Cr4AuGaC2 (space group P-6m2)
functional: MACE-MPA-0 (machine-learned potential)
volume: 11.6 Å³ per atom

In₂BiO₂ (space group Fmmm, orthorhombic)
functional: HSE06
volume: 19.0 Å³ per atom

EuGe2-type BaSi₂
functional: PBEsol
volume: 24.6 Å³ per atom
observed: volume = 25.20 Å³/atom (diffraction)

CdHg₂Zn₂Te₅ (space group I4̄m2, tetragonal)
functional: HSE06
volume: 32.7 Å³ per atom

Sr₃Ca₅Ni₂S₁₂ (space group R32, rhombohedral)
functional: PET-OMat-S (machine-learned potential)
volume: 22.2 Å³ per atom

TaSe2H (space group R3m)
functional: HSE06+D3
volume: 16.9 Å³ per atom

BaCaMn₄Bi₄ (space group Pm, monoclinic)
functional: r2SCAN
remark: not the ground state
volume: 28.1 Å³ per atom

In5AlAs6 (space group P31m)
functional: PBEsol
volume: 27.2 Å³ per atom

BaAu3Ge (space group I4mm)
functional: PBEsol
volume: 22.7 Å³ per atom

KLaHf₂O₆ (space group C2/m, monoclinic)
functional: MACE-MPA-0+D3(BJ) (machine-learned potential)
volume: 18.8 Å³ per atom

CdAl4Sb3AsSe (space group Pm)
functional: PBEsol
volume: 27.7 Å³ per atom

NiSb2O6 (space group P42/mnm)
functional: PET-OMat-S (machine-learned potential)
volume: 11.6 Å³ per atom